Calculated properties

According to PBEsol, IrCo2Pt (I-4m2) has a theoretical band-gap energy of 0.0 eV.
According to HSE03, SnGe2Si (I212121) has a theoretical band-gap energy of 0.6 eV.
At the HSEsol level, a sheet of Hf2TiS3Se3 (Cm) (1 layer) shows a theoretical band-gap energy of 1.0 eV.
According to PBEsol, TiGeO4 (Cmmm) has a theoretical band-gap energy of 1.2 eV.
According to PBE, the (100) surface of Pt2Si (I4/mmm) (11.8 Å film) has a theoretical band-gap energy of 0.0 eV.
At the HSE06@PBE level, GeSi3 (P3m1) shows a theoretical band-gap energy of 0.9 eV.
According to HSE06@PBE, the (11-20) surface of Cd3Se2Te (P3m1) (9.0 Å film) has a theoretical band-gap energy of 1.9 eV.
According to PBE, cubic CsTlF3 (Fm-3m, no. 225) has a theoretical band-gap energy of 1.8 eV.
At the r²SCAN+D3(BJ)-ATM level, an atomically thin sheet of rhombohedral Be2PI (R3m, no. 160) (2-layer stack) shows a theoretical band-gap energy of 0.8 eV.
At the PBE level, the (110) face of CdTe (11.5 Å thick layer) shows a theoretical band-gap energy of 1.4 eV. In the lab, bulk CdTe (F-43m) shows a band gap of 1.44 eV (298 K).
At the HSE06@PBE level, an atomically thin sheet of monoclinic CdZnCl4 (C2/m, no. 12) (2-layer stack) shows a theoretical band-gap energy of 5.2 eV.
According to HSE06, the (11-20) face of trigonal Ga2AlN3 (P3m1, no. 156) (4.8 Å thick layer) has a theoretical band-gap energy of 2.4 eV. In the lab, Ga2AlN3 (alloy, P63mc) shows a band gap of 4.09 eV (film, photoluminescence peak).
According to PBE, the (11-20) surface of AuAg3 (R-3m) (7.4 Å film) has a theoretical band-gap energy of 0.0 eV.
At the PBEsol+D3 level, rhombohedral Al2SeS (R3m, no. 160) shows a theoretical band-gap energy of 1.1 eV.
According to r2SCAN, monoclinic LiNbO3 (C2/m, no. 12) has a theoretical band-gap energy of 4.1 eV. Measurements on LiNbO3 (R3c) find a band gap of 4.19 eV (ultraviolet reflectivity).
According to PBE, the (110) face of tetragonal WGeSi (I4mm, no. 107) (9.2 Å thick layer) has a theoretical band-gap energy of 0.0 eV.
At the HSE06@PBE level, a sheet of skippenite (Bi2Se2Te) (R-3m) (1 layer) shows a theoretical band-gap energy of 1.7 eV. Experiment gives bulk Bi2Se2Te (alloy, R-3m) a band gap of 0.25 eV (ARPES at 10-80 K).
At the HSE06@PBE level, rock-salt MgSe (Fm-3m, no. 225) shows a theoretical band-gap energy of 2.7 eV. When MgSe (zincblende, F-43m) is measured, the band gap is 4.0 eV.
According to PBE, the (010) face of orthorhombic Ni2CuAl3 (Cmmm, no. 65) (6.1 Å thick layer) has a theoretical band-gap energy of 0.0 eV.
According to HSE06@PBE, the (11-20) face of rhombohedral ZnSiN2 (R3m, no. 160) (6.1 Å thick layer) has a theoretical band-gap energy of 2.8 eV.
According to rVV10, a sheet of SnBiSbTe4 (C2/m) (1 layer) has a theoretical band-gap energy of 0.7 eV.
According to LDA, the (11-20) surface of In3NP2 (P3m1) (3.9 Å film) has a theoretical band-gap energy of 1.6 eV.
At the PBE level, the (0001) surface of β-Si3N4 (P63/m) (7.3 Å film) shows a theoretical band-gap energy of 2.0 eV. Experimentally, bulk Si3N4 (amorphous) has a band gap of 5.0 eV (298 K).
At the HSE06@PBE level, the (100) face of orthorhombic Si2CN4 (Aea2, no. 41) (5.5 Å thick layer) shows a theoretical band-gap energy of 4.9 eV.
According to r2SCAN, a sheet of HfTiSe4 has a theoretical band-gap energy of 0.2 eV.
At the HSE06@PBE level, an atomically thin sheet of 4H-SnSe2 (3-layer stack) shows a theoretical band-gap energy of 1.1 eV. In experiments on bulk SnSe2 (1T layered hexagonal (trigonal), P-3m1), the band gap is 1.21 eV (77.6 K, scanning tunneling spectroscopy).
At the PBEsol level, the (100) face of orthorhombic Ag3Al (Pmmn, no. 59) (4.6 Å thick layer) shows a theoretical band-gap energy of 0.0 eV.
According to LDA, the (010) face of monoclinic Ge4Si3C (Cm, no. 8) (7.5 Å thick layer) has a theoretical band-gap energy of 0.0 eV.
At the HSE06@PBE level, orthorhombic Li4C2PN3 (Amm2, no. 38) shows a theoretical band-gap energy of 3.0 eV.
According to HSE06, a (110)-oriented film of ScPdSb (thickness ≈ 9 Å, indices referred to the ordered cell, Ta substituted for the outermost Sb) has a theoretical band-gap energy of 0.0 eV.
According to PBE, a (110) film of InLiO (about 9 Å thick (on the ordered crystal's own axes), with Tl for the outermost In) has a theoretical band-gap energy of 0.0 eV.
At the PBE level, the (010) face of orthorhombic Nb2AsP (Imm2, no. 44) (3.4 Å thick layer) (remark: doubtful: the gap is so narrow that the bands may be crossed or inverted) shows a theoretical band-gap energy of 0.1 eV.